Computed values

Crystal & Space group & Method & Result & experiment \\
\hline
CrC$_6$O$_6$ & Pnma & PBE+U & cell length a 12.733 angstrom; b 11.861 angstrom; cell length c 6.820 angstrom & a = 11.474, b = 10.894, c = 6.189 Å (11 K, diffraction, on the paper's own axes) \\
Co2VGa & Fm-3m & vdW-DF2 & cell length a 5.890 angstrom & a = 5.779 Å \\
orthoferrite SmFeO3 & Pnma & DFT-LDA & cell length a 5.380 angstrom; b 7.414 angstrom; cell length c 5.202 angstrom & a = 5.592, b = 7.706, c = 5.398 Å (diffraction, on the paper's own axes) \\
Li2Mo2O5(SeO3)2 & Pmn21 & r²SCAN0 & cell length a 8.225 angstrom; b 16.578 angstrom; cell length c 19.146 angstrom & - \\